* Sc2InGaN4 (scandium indium gallium nitride) (space group Cmmm, no. 65): r2SCAN mean atomic volume 11.3 Å³ per atom
* Au-In compound AuIn2 (space group Fm-3m, no. 225), under 8 GPa pressure: r2SCAN mean atomic volume 21.6 Å³ per atom; vs expt.: AuIn2 (Fm-3m) at ambient pressure: volume = 22.91 Å³/atom (diffraction)
* RbYS2 (rubidium yttrium sulfide) (space group R-3m, no. 166), +1.6% equibiaxial strain in (0001): SevenNet-l3i5 (machine-learned potential) mean atomic volume 28.4 Å³ per atom; vs expt.: unstrained RbYS2 (R-3m): volume = 26.95 Å³/atom (302 K, diffraction)
* yttrium(III) phosphide (space group Fm-3m, no. 225): PBEsol mean atomic volume 22.0 Å³ per atom; vs expt.: volume = 22.57 Å³/atom (diffraction)
* rock-salt SrS (space group Fm-3m): SCAN mean atomic volume 27.5 Å³ per atom; vs expt.: volume = 27.26 Å³/atom (diffraction)
* anti-NiAs-type niobium(III) nitride, +1.2% equibiaxial strain in (0001): PET-MAD-S 1.6 (machine-learned potential) mean atomic volume 10.9 Å³ per atom; vs expt.: unstrained NbN (P63/mmc): volume = 10.55 Å³/atom (diffraction)
* Ag-Cu-Al compound AgCuAl3 (space group P3m1, no. 156): PBEsol mean atomic volume 16.0 Å³ per atom
* CdS (space group P63mc): PET-OMat-S+D3(BJ) (machine-learned potential) mean atomic volume 25.2 Å³ per atom; vs expt.: CdS (F-43m): volume = 24.81 Å³/atom (diffraction)